Computed values

[r2SCAN meta-GGA] CaRh₂GaSn (P4/nmm): magnitude of e²qQ/h at the Ga site = 5.84 MHz, highest nuclear quadrupole resonance frequency of gallium = 2.92 MHz, Vzz at the Sn nucleus = -7.53 ×10²¹ V/m², ηQ(Sn) = 0.00
[r2SCAN meta-GGA] TmNiGe (Pnma): intraband plasma frequency = 3.73 eV, root-mean-square Fermi velocity = 4.29 ×10⁵ m/s, ρλ = 16.0 ×10⁻¹⁶ Ω m², minimum plasma energy ħω_p = 3.28 eV, ωp,max = 4.47 eV, best-axis ρλ = 10.8 ×10⁻¹⁶ Ω m²
[HSE06 hybrid DFT] CsErCdSe₃ (Cmcm) (remark: 4f levels left out): computed direct gap Eg^dir = 3.14 eV
[r2SCAN meta-GGA] Pd6Au2B (Fm-3m): C11 = 215 GPa, C12 = 152 GPa, C44 = 51.6 GPa
[r2SCAN+rVV10] Na₂SiSe₄ (C2/m): E_f = -0.79 eV/atom
[r2SCAN+rVV10] PdSn₂Cl₆ (P2₁/c): V/N = 25.1 Å³/atom
[r2SCAN meta-GGA] Dy₂Te₄O₁₁ (C2/c): Pugh's ductility index (B/G) = 1.49, longitudinal speed of sound = 4.19 km s⁻¹, shear sound velocity = 2.50 km s⁻¹, Debye-averaged speed of sound = 2.76 km s⁻¹, T_Debye = 337 K, minimum lattice thermal conductivity = 0.86 W m-1 K-1
[r2SCAN meta-GGA] YRhIr2B2 (Cmmm) (remark: metallic, and in good metals electrons carry most of the heat): Pugh's ductility index (B/G) = 1.98, longitudinal speed of sound = 5.78 km s⁻¹, shear sound velocity = 3.18 km s⁻¹, Debye-averaged speed of sound = 3.54 km s⁻¹, T_Debye = 446 K, minimum lattice thermal conductivity = 1.2 W m-1 K-1
[r2SCAN+rVV10 shifted to the HSE06 gap] BiCdO2Cl (P21/m): RI (long-wavelength limit) = 2.09, electronic part of the relative permittivity (εel) = 4.39, 589 nm refractive index = 2.16, Δn(λ → ∞) = 0.069, optical anisotropy Δn (589 nm) = 0.075, Abbe coefficient = 24
[r2SCAN meta-GGA] Ag₅In₂O₆ (P3̄1m): E_f = -0.80 eV/atom
[r2SCAN meta-GGA] Ta₃Nb₄Au (Pmmm): density of states at the Fermi level with spin-orbit coupling = 0.91 per eV per atom
[r2SCAN+U] LiNiSi4O10 (P2/c): ΔE_hull = 71 meV atom⁻¹, crystal density = 2.56 g/cc
[r2SCAN meta-GGA] BaNiIn₄ (Pmma): computed Eg = 0.00 eV
[r2SCAN+rVV10] CsPbInBr₄ (I4mm): computed Eg = 2.51 eV
[r2SCAN meta-GGA] Na₃AuO₃ (P4₂/mnm): n(Au 5d) per atom summed over filled states = 8.8, occupied Au 5d band center relative to the valence band maximum = -4.16 eV, n(O 2p) per atom summed over filled states = 5.1, occupied O 2p band center relative to the valence band maximum = -1.98 eV
[r2SCAN meta-GGA] AgGaTeSe (Cc): Eg (r2SCAN, no SOC) = 0.81 eV
[r2SCAN meta-GGA] CuCr2S4 (Fd-3m): magnetisation μ0M = 0.50 T, spin polarisation at the Fermi level = 61 %; vs experiment: saturation moment per atom 0.7143 μB (thiospinel)
[r2SCAN meta-GGA] Mo₂Fe₃Ni (P6₃/mmc): Vzz at the Ni nucleus = 2.36 ×10²¹ V/m², ηQ(Ni) = 0.00, magnitude of e²qQ/h at the Ni site = 9.24 MHz, highest nuclear quadrupole resonance frequency of nickel = 4.62 MHz
[HSE06 hybrid DFT] Y₂Bi₂O₇ (P2₁): computed Eg = 2.36 eV
[r2SCAN meta-GGA] double perovskite Ba₂HoTaO₆: E_f = -3.50 eV/atom
[r2SCAN+U] Ba2CuWO6 (I4/mmm): ΔE_hull = 4 meV atom⁻¹, crystal density = 7.61 g/cc
[r2SCAN+U+rVV10 shifted to the HSE06 gap] RbGeVI₆ (P312): RI (long-wavelength limit) = 2.29, electronic part of the relative permittivity (εel) = 5.24, 589 nm refractive index = 2.34, Δn(λ → ∞) = 0.297, optical anisotropy Δn (589 nm) = 0.120, photon energy at which the direct absorption coefficient reaches 1 μm⁻¹ = 1.37 eV
[r2SCAN meta-GGA] SrRhAl₆ (P4/mmm): width of the hyperbolic region = 0.00 eV, mean imaginary dielectric constant ε₂ due to interband transitions at wavelengths of 800 to 2500 nm = 33
[r2SCAN meta-GGA] SrCa₃La₂Sb₂O₁₂ (P1): energy offset between the first and second valence bands = 0.00 eV
[r2SCAN meta-GGA] wurtzite AlN (P63mc): electron DOS effective mass = 0.31 m0, effective DOS Nc (T = 300 K) = 4.3e+18 cm^-3, gap to the next-higher conduction band = 2.56 eV, hole eff. mass = 1.0 m0, hole density-of-states effective mass = 1.8 m0, effective valence band density of states (300 K) = 5.9e+19 cm^-3
[r2SCAN meta-GGA] CaP₇ (P2₁/c): first-order pressure coefficient of the electronic gap = -36.3 meV/GPa, computed volumetric deformation potential of the energy gap = 1.57 eV, computed logarithmic volume derivative of the minimum direct bandgap = 1.59 eV, inverse volume compressibility = 43.3 GPa
[r2SCAN meta-GGA] V₄O₅(AsO₄)₂ (P1): m*h (10° off [11̄0]) = 20 m0, m*h (10° off [110]) = 30 m0
[r2SCAN meta-GGA] Zr₂Ir₂Ge (C2/c): n(Zr 4d) per atom summed over filled states = 2.9, centre of gravity of the occupied Zr 4d states with respect to the Fermi energy = -2.62 eV, n(Ir 5d) per atom summed over filled states = 8.0, centre of gravity of the occupied Ir 5d states with respect to the Fermi energy = -3.10 eV, n(Ge 4s) per atom summed over filled states = 1.4, centre of gravity of the occupied Ge 4s states with respect to the Fermi energy = -9.66 eV
[r2SCAN meta-GGA] Sr₄PtTi₃O₁₂ (P4/m): ΔE_hull = 0.0 meV atom⁻¹, E_coh per atom = 6.08 eV/atom, crystal density = 6.10 g/cc, spin-orbit-corrected formation energy per atom = -3.033 eV/atom
[r2SCAN meta-GGA] Sr3In8Ga3 (Immm): Sr 4d projected DOS at the Fermi level (states/eV per Sr atom) = 0.33, In 5s projected DOS at the Fermi level (states/eV per In atom) = 0.067, In 5p projected DOS at the Fermi level (states/eV per In atom) = 0.29, Ga 4s projected DOS at the Fermi level (states/eV per Ga atom) = 0.14, Ga 4p projected DOS at the Fermi level (states/eV per Ga atom) = 0.30
[r2SCAN+U] Li₄CrF₆ (P2₁/c): computed Eg = 2.49 eV
[r2SCAN+rVV10 shifted to the HSE06 gap] C₁₅H₁₀BF₂N₃O₂ (P1̄): RI (long-wavelength limit) = 2.01, electronic part of the relative permittivity (εel) = 4.04, 589 nm refractive index = 2.63, Δn(λ → ∞) = 0.660, optical anisotropy Δn (589 nm) = 1.909, photon energy at which the direct absorption coefficient reaches 1 μm⁻¹ = 2.15 eV